First-principles data

CaY4Si3O13 (space group P63)
functional: r2SCAN meta-GGA
cell volume per atom: 12.2 Å3/atom

Ba3ZnIn (space group Cmcm)
functional: r2SCAN meta-GGA
cell volume per atom: 42.6 Å3/atom

Mn3Pd intermetallic (space group P-4m2)
functional: r2SCAN meta-GGA
cell volume per atom: 14.8 Å3/atom

yttrium iron silicide YFeSi (space group P4/nmm)
functional: revTPSS
cell volume per atom: 17.2 Å3/atom

YOHS (space group P21/m)
functional: r2SCAN meta-GGA
cell volume per atom: 15.5 Å3/atom

Zr5CuBi3 (space group P63/mcm)
functional: r2SCAN+rVV10
cell volume per atom: 21.7 Å3/atom
observed: volume = 22.81 Å³/atom (293 K, diffraction)

silver mercury aluminum sulfide AgHg2AlS4 (space group I-4)
functional: r2SCAN+rVV10
cell volume per atom: 23.2 Å3/atom

barium copper uranium oxide Ba2CuUO6 (space group I4/m)
functional: r2SCAN meta-GGA
cell volume per atom: 14.9 Å3/atom